{"compound": "Ti6Pb2O", "space_group": "P-3m1", "system": "(10-10) surface, 15.4 Å film", "method": "DFT (PBEsol)", "electronic density of states near the Fermi level (within about 0.2 eV) [states/eV per atom]": 1.102}
{"compound": "HfVO4", "system": "(001)-oriented film, approximately 10 Å in thickness, {110}-oriented in the parent tetragonal frame, selenium in place of the outermost oxygen", "method": "DFT-LDA", "remark": "doubtful: the k-mesh, or the interpolation on it, may be too coarse", "magnetization M [μB/atom]": 0.23}
{"compound": "chromium diphosphide", "system": "(100)-oriented film, ~7 Å thick, outermost Cr replaced by W", "method": "hybrid DFT (HSE06)", "electron work function [eV]": 4.58}
{"compound": "Cs2MoOF5", "system": "(100) film, about 10 Å thick ({110} on the underlying cubic axes), with Br for the outermost F", "method": "DFT (r2SCAN)", "magnetization M [μB/atom]": 0.11}
{"compound": "Nb2Ru(001) surface", "space_group": "I4/mmm", "system": "19.1 Å thin film", "method": "optB88-vdW", "electron work function [eV]": 4.24}
{"compound": "Y2Ir4RhB4", "space_group": "Fmmm", "system": "Ni_Ir (site 1 of 2), 1 in every 12 substituted", "method": "BEEF-vdW", "electronic density of states near the Fermi level (within about 0.4 eV) [states/eV per atom]": 0.349}
{"compound": "cotunnite HfO2", "space_group": "Pnma", "system": "Gd substituting for Hf, 12.5% Gd", "method": "hybrid DFT (HSE06)", "remark": "doubtful", "net spin magnetisation per cell [μ_B]": 6.25, "highest spin magnetic moment among all atomic sites [μ_B]": 6.836}
{"compound": "Rb2K2OBr2", "space_group": "I4/mmm", "system": "neutral K_i, periodic cell with 35 atoms", "method": "mTASK", "remark": "doubtful", "net spin magnetisation per cell [μ_B]": 1}
{"compound": "PdNi2B", "space_group": "Cmcm", "method": "DFT (PBEsol)", "electronic density of states near the Fermi level (within about 0.2 eV) [states/eV per atom]": 0.639}
{"compound": "Ca2CuFeO3S(100) surface", "space_group": "P4/nmm", "system": "3.7 Å thin film", "method": "hybrid DFT (HSE06)", "remark": "doubtful: the run may have ended in a false, metastable or unconverged electronic or spin state", "electronic density of states near the Fermi level (within about 0.2 eV) [states/eV per atom]": 0.154, "spin polarisation of the electronic states near the Fermi level [%]": -68.39}
{"compound": "Ba2SrMg", "space_group": "P4mm", "system": "(110) surface, 9.0 Å film", "method": "DFT-LDA", "electronic density of states near the Fermi level (within about 0.2 eV) [states/eV per atom]": 1.121}
{"compound": "D019 WIr3", "system": "Ru_W, 1 in every 6 substituted", "method": "hybrid DFT (HSE06)", "electronic density of states near the Fermi level (within about 0.4 eV) [states/eV per atom]": 0.513}
{"compound": "MgAcReO6", "space_group": "P312", "method": "DFT (PBEsol)", "K_0 [GPa]": 115}
{"compound": "BaCu6SeTe6", "space_group": "P2", "system": "Bi_Te (site 2 of 4), x_Bi = 8.33%", "method": "hybrid DFT (HSE06)", "calculated HOMO-LUMO energy gap ΔE_HL [eV]": 0.000}
{"compound": "Ag2F5", "space_group": "P-1", "method": "DFT (r2SCAN)", "electronic density of states near the Fermi level (within about 0.4 eV) [states/eV per atom]": 0.208}
{"compound": "W2ReS6", "space_group": "Cm", "system": "2D slab, 2L", "method": "rev-vdW-DF2", "electronic density of states near the Fermi level (within about 0.2 eV) [states/eV per atom]": 0.517}
{"compound": "WMo2S5Te", "space_group": "P3m1", "system": "neutral W_Te, periodic cell with 36 atoms", "method": "DFT (PBEsol)", "net spin magnetisation per cell [μ_B]": 1.987, "highest spin magnetic moment among all atomic sites [μ_B]": 1.386}
{"compound": "ordered Cs0.5Rb0.5YSe2", "space_group": "P-6m2", "system": "neutral V_Y, periodic cell with 32 atoms", "method": "DFT (r2SCAN)", "average outward relaxation of the first-neighbor shell around the defect [Å]": 0.212, "maximum host-atom displacement [Å]": 0.381}
{"compound": "PtCu2Al2(11-20) surface", "space_group": "P3m1", "system": "4.1 Å thin film", "method": "hybrid DFT (HSE06)", "calculated E_g [eV]": 0.00}
{"compound": "Sr2Pt4NiSi3", "space_group": "P-4m2", "method": "hybrid DFT (HSE06)", "electronic density of states near the Fermi level (within about 0.4 eV) [states/eV per atom]": 0.482}
{"compound": "YNiZn3", "space_group": "P21/m", "system": "(010) surface, 4.0 Å film", "method": "hybrid DFT (HSE06)", "electron work function [eV]": 3.42}
{"compound": "Ti5Pt3", "space_group": "Cmmm", "system": "Pd_Pt (next to 4 Pt and 8 Ti), 1 in every 12 substituted", "method": "DFT (PBEsol)", "substitution energy E_sub [eV]": 0.72}
{"compound": "NiSeO3", "space_group": "Pnma", "method": "hybrid DFT (HSE06)", "remark": "not the ground state", "magnetization M [μB/atom]": 0.40}
{"compound": "Cu4Al", "space_group": "P-3m1", "method": "hybrid DFT (HSE06)", "calculated E_g [eV]": 0.00}
{"compound": "ordered In0.2Ga0.4Al0.4P", "space_group": "I-4m2", "system": "neutral Cu_i, pure-element reservoirs, 30-atom supercell", "method": "MACE-MPA-0 (machine-learned potential)", "energy of formation [eV]": 1.45}
{"compound": "Hf2S", "space_group": "P63/mmc", "system": "(11-20) surface, 10.0 Å film", "method": "DFT (r2SCAN)", "mean nearest-neighbour distance [Å]": 2.590, "distance between the top and bottom atomic planes of the slab [Å]": 8.790, "shortest interatomic contact [Å]": 2.555}
{"compound": "Ta3Ru3GeSi2", "space_group": "P-62m", "method": "optB88-vdW", "remark": "doubtful: it includes the strain energy of another functional's geometry", "ΔE_f [eV/atom]": -0.44}
{"compound": "LaPdIn", "space_group": "P31m", "system": "neutral Pd vacancy (next to 6 In and 3 La), 27-atom cell, from the pure elements", "method": "DFT (r2SCAN)", "energy of formation [eV]": 1.85}
{"compound": "wurtzite-stannite MgCu2SiS4", "system": "Pd_Cu, 1 in every 8 substituted", "observed": "undoped MgCu2SiS4 (Pmn21): band gap 3.2 eV (powder, UV/Vis/NIR diffuse reflectance)", "method": "DFT-LDA", "calculated largest spacing between adjacent energy levels near the Fermi level [eV]": 1.361, "calculated HOMO-LUMO energy gap ΔE_HL [eV]": 0.062}
{"compound": "Be2SiCN4", "space_group": "I-4", "method": "DFT (r2SCAN)", "hole effective mass (harmonic mean over directions) [m_e]": 0.652, "E_mix (ref. BeCN2 and BeSiN2, both I-42d) [meV/atom]": 78.62}
{"compound": "Sr2MgAg(110) surface", "space_group": "P4/mmm", "system": "5.5 Å thin film", "method": "DFT (r2SCAN)", "γ_surf [J/m²]": 0.46}
{"compound": "CuI2O6", "space_group": "P21/m", "system": "neutral Cu_i, periodic cell with 36 atoms", "method": "r2SCAN+rVV10", "net spin magnetisation per cell [μ_B]": 3, "highest spin magnetic moment among all atomic sites [μ_B]": 0.571}